compound  space group  system  method  remark  result  measured
BaCo2As2  I4/mmm  -  r²SCAN  -  density of states within about 0.2 eV of the Fermi energy 0.733 states/eV per atom; spin polarisation of the electronic states near the Fermi level 33.01 %; highest spin moment of any atom 0.447 μB  -
trirutile MgTa2O6(001)  -  film thickness 18.4 Å  GGA-PBEsol  -  calculated minimum direct energy gap 2.697 eV  MgTa2O6 (P42/mnm): optical gap = 4.28 eV (at an unstated temperature, from the absorption edge in transmission, on a single crystal)
VAu4  I4/m  (110) surface, 13.6 Å film  GGA-PBEsol  -  E_surf 1.45 J/m^2  -
Al2NP  Cm  phosphorus-site germanium, -2.25% biaxial strain in the (10-10) plane (indexed on the ordered cell), 1 in 8  PBEsol+D3(BJ)  doubtful  net spin magnetic moment per cell 0.336 μB; highest spin moment of any atom 0.065 μB  -
InAgTe2(100)  P-421m  film thickness 3.7 Å  r²SCAN  -  calculated VBM–CBM gap 0.76 eV  bulk InAgTe2 (I-42d): band gap = 0.96 eV
chalcopyrite CuInS2(110)  I-42d  film thickness 9.9 Å  HSE  -  IP 5.83 eV  CuInS2 (I-42d): ionisation energy = 5.05 eV
WO3  Pm-3m  neutral O vacancy, 32-atom cell  GGA-PBE  doubtful: the moment doesn't fit the electron count, so bands are partly filled on this k-mesh  net spin magnetic moment per cell 0.667 μB; highest spin moment of any atom 0.171 μB  -
MoSTe  Cm  -  PBE+D3(BJ)  -  calculated VBM–CBM gap 0.68 eV  -
GaAl2PAs2  P3m1  arsenic-site sulfur (next to 4 Al), 1 in every 8 substituted  MS2  doubtful: it includes the strain energy of another functional's geometry  substitution energy 0.27 eV  -
TiO2-B(110)  -  film thickness 7.1 Å  GGA-PBEsol  -  CBM depth below vacuum 4.54 eV  TiO2 (phase not stated): electron affinity = 4.8 eV (single crystal, (110) face, derived from measured work function minus bulk Fermi level depth, UPS and conductivity)
Ta2MoCo9(0001)  R-3m  film thickness 12.3 Å  GGA-PBEsol  -  E_surf 3.12 J/m^2  -
ThCoGa4  Cmcm  -  r²SCAN  -  atomic volume 17.6 Å3/atom  -